## MnCoPt in I4mm, +0.5% biaxial strain in the (100) plane
DFT-PBEsol results
net moment: 0.00 μB per atom

## In2B2N3P in Amm2
PET-OMAD-S (machine-learned potential) results
remark: doubtful: it relaxed to a cell whose proportions differ from the given one's by over 8%
volume: 12.7 Å³ per atom

## Sc3Si2Cl in P-3m1
PET-OMAD-S (machine-learned potential) results
lowest optical phonon at the zone centre (negative if imaginary): 116.1 cm⁻¹

## CdSe in P63/mmc
DFT-r2SCAN results
volume: 27.4 Å³ per atom
experiment: CdSe (P63mc): volume = 28.05 Å³/atom (diffraction)

## ZrGe2SiO8 in Cmmm
DFT-PBEsol results
density: 5.521 g/cm³
mean distance to the nearest neighbour: 1.867 Å
lattice constant a: 6.218 Å
lattice constant b: 6.422 Å
lattice constant c: 5.913 Å
mean distance from the Zr site to its 6 nearest neighbours: 2.056 Å

## Cr2MoO9 in P4/mmm, at 10 GPa
PET-MAD-S 1.6 (machine-learned potential) results
volume: 11.8 Å³ per atom

## wurtzite InP
DFT-r2SCAN results
lattice constant a: 4.167 Å
lattice constant c: 6.841 Å
density: 4.706 g/cm³
mean distance to the nearest neighbour: 2.554 Å
experiment: InP (P63mc): a = 4.142, c = 6.801 Å (nanostructure, X-ray diffraction); InP (cubic, F-43m): density = 4.79 g/cm³

## CoFe3Li4S8 in R-3m
DFT-PBEsol results
energy of formation: -0.77 eV per atom

## CdBe3O4 in Pm
DFT-PBEsol results
shortest distance from Cd to its first shell of neighbours: 2.153 Å
longest distance from Cd to its first shell of neighbours: 2.198 Å

## AlGaPd8Y2 in Cmmm
DFT-PBEsol results
density: 9.156 g/cm³
mean distance to the nearest neighbour: 2.609 Å
lattice constant a: 5.431 Å
lattice constant b: 8.522 Å
lattice constant c: 8.822 Å
mean distance from the Pd site to its first shell of neighbours: 2.662 Å

## rock-salt CrN in Fm-3m
DFT-PBE results
remark: not the ground state
elastic constant C12: 113.4 GPa
elastic constant C44: 88.97 GPa
largest spin moment on one atom: 2.414 μB
Poisson's ratio (Hill average): 0.279
longitudinal speed of sound in a polycrystal: 7.407 km/s
transverse speed of sound in a polycrystal: 4.100 km/s
experiment: ordered moment = 2.4 μB (for Cr, in the orthorhombic phase below the Néel point, by neutron diffraction); CrN (Fm-3m): Poisson's ratio = 0.22 (film)

## MgCaTe2 in P3m1, biaxially strained by +1.2% in the (0001) plane
DFT-PBEsol results
energy relative to the unstrained cell: 0.997 meV/atom
mean in-plane stress, positive in tension: 0.343 GPa

## InAu2Ag in F-43m
DFT-PBEsol results
density of states within about 0.2 eV of the Fermi level: 0.273 states/eV per atom
mean Fermi velocity: 13.10 10⁵ m/s

## Fe5Co3Ni2 in Cmmm
DFT-PBEsol results
remark: doubtful: it includes the strain energy of another functional's geometry
energy of formation: 0.04 eV per atom

## NbNaO3 in Pm-3m
MACE-MPA-0 (machine-learned potential) results
shear modulus (Hill average): 93.70 GPa
Young's modulus (Hill average): 238.6 GPa
energy relative to the R-3 structure: 38.23 meV/atom
Poisson's ratio (Hill average): 0.273
longitudinal speed of sound in a polycrystal: 8.427 km/s
transverse speed of sound in a polycrystal: 4.709 km/s

## Ta in Im-3m
DFT (LDA) results
volume: 17.1 Å³ per atom
experiment: volume = 18.06 Å³/atom (diffraction)

## PbGe5C6 in P3m1
DFT-PBEsol results
hole mass (harmonic mean over directions): 0.460 m_e

## MoTa2CN2 in P-6m2
optB88-vdW results
density of states within about 0.2 eV of the Fermi level: 0.317 states/eV per atom

## Zn2SSe in P3m1
RPBE results
volume: 22.7 Å³ per atom

## GaP
DFT-r2SCAN results
mean electron mass: 0.31 electron masses
experiment: electron mass = 0.35 m_e (298 K)

## NiO in R-3m
PW91 results
largest spin moment on one atom: 1.359 μB
experiment: ordered moment = 2 μB (rhombohedral, for Ni, neutron diffraction)

## hcp Ag in P63/mmc
vdW-DF results
density of states within about 0.2 eV of the Fermi level: 0.279 states/eV per atom
mean Fermi velocity: 14.21 10⁵ m/s

## TiEuO3 in I4/mcm, biaxially strained by +2.4% in the (001) plane
DFT (LDA) results
remark: doubtful
density of states within about 0.2 eV of the Fermi level: 0.796 states/eV per atom
spin polarisation near the Fermi level: 71.75 %

## PdCu2Sn in P-6m2
DFT-PBEsol results
calculated band gap: 0.00 eV